Computed values

- wurtzite CdSe (space group P63mc): PBE volume 29.6 Å^3/atom; vs experiment: volume 28.05 Å³/atom (diffraction)
- C3Si (space group R3m): r2SCAN volume 8.1 Å^3/atom
- La2ScAlO6 (space group P4/mmm), at 5 GPa: PET-OMAD-S (machine-learned potential) volume 11.8 Å^3/atom
- L12 Fe3Al (space group Pm-3m): PBEsol volume 11.8 Å^3/atom
- orthorhombic perovskite TbNiO3: PBE+U volume 11.0 Å^3/atom
- tetragonal LaOCl (space group P4/nmm), +3% biaxial strain in the (100) plane: PBE volume 20.6 Å^3/atom; vs experiment: unstrained LaOCl (P4/nmm): volume 19.46 Å³/atom (diffraction)
- tetragonal Cu2CdGeSe4, biaxially strained by -2.4% in the (001) plane: PBEsol volume 22.3 Å^3/atom
- ZrSiCSn (space group P3m1): rev-vdW-DF2 volume 18.0 Å^3/atom